First-principles data

DFT (LDA) run on zinc telluride (space group P6₄22), biaxially strained by -1.2% in the (112̄0) plane (remark: without LO-TO splitting) finished: top zone-centre optical mode = 217 cm⁻¹; vs experimental value: unstrained ZnTe (zinc blende, F-43m): highest zone-centre phonon = 177 cm⁻¹ (single crystal, 300 K, off-resonance Raman)
MACE-MPA-0 (machine-learned potential) run on Sc₆AlN₇ (space group Immm) (remark: without LO-TO splitting) finished: top zone-centre optical mode = 658 cm⁻¹
PET-OMat-S (machine-learned potential) run on TiCu₂Al (space group Fm3̄m), -1.5% uniaxial strain parallel to [110] (remark: without LO-TO splitting) finished: top zone-centre optical mode = 294 cm⁻¹
DFT-r2SCAN run on SrZn₅ (space group P6/mmm), fixed SrPt₅ cell (remark: without LO-TO splitting) finished: top zone-centre optical mode = 189 cm⁻¹
DFT-PBEsol run on Ti₅Ga (space group Cmmm), +1% uniaxial strain parallel to [001] (remark: without LO-TO splitting) finished: top zone-centre optical mode = 257 cm⁻¹
MACE-MPA-0 (machine-learned potential) run on Sr₂CuInO₃Se (space group P4/nmm) (remark: without LO-TO splitting) finished: top zone-centre optical mode = 581 cm⁻¹
DFT-PBEsol run on RbVI₆ (space group C2/m) (remark: without LO-TO splitting) finished: top zone-centre optical mode = 182 cm⁻¹
DFT-r2SCAN run on ordered In₀.₅Ga₀.₂₅Al₀.₂₅P (space group P4̄m2) (remark: without LO-TO splitting) finished: top zone-centre optical mode = 431 cm⁻¹
DFT-r2SCAN run on BeZn₂Te₃ (space group P3m1) (remark: without LO-TO splitting) finished: top zone-centre optical mode = 462 cm⁻¹
DFT-PBEsol run on CaZn₃SeTe₃ (space group R3m), biaxially strained by -1.6% in the (0001) plane (remark: without LO-TO splitting) finished: top zone-centre optical mode = 239 cm⁻¹
Stillinger-Weber (force field) run on ordered ZnS₀.₂Se₀.₆Te₀.₂ (space group Imm2) (remark: without LO-TO splitting) finished: top zone-centre optical mode = 429 cm⁻¹
DFT-PBEsol run on tungsten triselenide (space group Im3̄), biaxially strained by -3% in the (001) plane (remark: without LO-TO splitting) finished: top zone-centre optical mode = 296 cm⁻¹
DFT-HSE06 run on Sn₂AsSe (space group R3̄m), fixed Sn₂AsTe cell (remark: without LO-TO splitting) finished: top zone-centre optical mode = 134 cm⁻¹
DFT-r2SCAN run on LaAu₂GeSi (space group I4mm) (remark: without LO-TO splitting) finished: top zone-centre optical mode = 346 cm⁻¹
PET-MAD-S 1.6 (machine-learned potential) run on Ir6Al2B (space group Fm-3m) (remark: without LO-TO splitting) finished: top zone-centre optical mode = 755 cm⁻¹
PET-OMat-S (machine-learned potential) run on Sc₂N (space group R3̄m) (remark: without LO-TO splitting) finished: top zone-centre optical mode = 464 cm⁻¹
DFT-r2SCAN run on HgTe (space group F-43m) (remark: without LO-TO splitting) finished: top zone-centre optical mode = 101 cm⁻¹; vs experimental value: HgTe (zinc blende, F-43m): highest zone-centre phonon = 116 cm⁻¹ (film, 1.5 K, resonant Raman scattering)
DFT-r2SCAN run on InGa₅N₆ (space group P3m1) (remark: without LO-TO splitting) finished: top zone-centre optical mode = 741 cm⁻¹
DFT-PBEsol run on LaPtAsO₆ (space group P312), fixed LaPtSbO₆ cell (remark: without LO-TO splitting) finished: top zone-centre optical mode = 652 cm⁻¹
PET-OMAD-S (machine-learned potential) run on MgAuZn2Se4 (space group I-42m) (remark: without LO-TO splitting) finished: top zone-centre optical mode = 289 cm⁻¹
DFT-r2SCAN run on LaY₂Sn (space group P4mm) (remark: without LO-TO splitting) finished: top zone-centre optical mode = 157 cm⁻¹
PET-OMat-S (machine-learned potential) run on BaCu₂O₂ (space group I4₁/amd) (remark: without LO-TO splitting) finished: top zone-centre optical mode = 594 cm⁻¹
DFT (LDA) run on SrCdNBr (space group R3̄m) (remark: without LO-TO splitting) finished: top zone-centre optical mode = 442 cm⁻¹
DFT (LDA) run on L12 TaIr₃, at a pressure of 4 GPa (remark: without LO-TO splitting) finished: top zone-centre optical mode = 186 cm⁻¹
DFT-r2SCAN run on BaNi3 (space group R-3m), +2% uniaxial strain along [0001] (remark: without LO-TO splitting) finished: top zone-centre optical mode = 266 cm⁻¹
DFT-PBEsol run on ordered MgS₀.₈Te₀.₂ (space group I4̄m2) (remark: without LO-TO splitting) finished: top zone-centre optical mode = 379 cm⁻¹
DFT-r2SCAN run on ordered Cs₁.₅Rb₀.₅AuP (space group Pm) (remark: without LO-TO splitting) finished: top zone-centre optical mode = 295 cm⁻¹
DFT-r2SCAN run on Cd5OTe4 (space group I-4m2) (remark: without LO-TO splitting) finished: top zone-centre optical mode = 283 cm⁻¹
DFT-r2SCAN run on La₂CoSn (space group R3m), biaxially strained by -0.8% in the (112̄0) plane (remark: without LO-TO splitting) finished: top zone-centre optical mode = 183 cm⁻¹
AM05 run on AlB2-type titanium diboride, biaxially strained by +2.4% in the (101̄0) plane (remark: without LO-TO splitting) finished: top zone-centre optical mode = 905 cm⁻¹
PET-OMat-S (machine-learned potential) run on FeB-type manganese monoboride, biaxially strained by +2% in the (100) plane (remark: without LO-TO splitting) finished: top zone-centre optical mode = 717 cm⁻¹
DFT-PBEsol run on ZrMn₂As₂ (space group I4/mmm) (remark: without LO-TO splitting) finished: top zone-centre optical mode = 314 cm⁻¹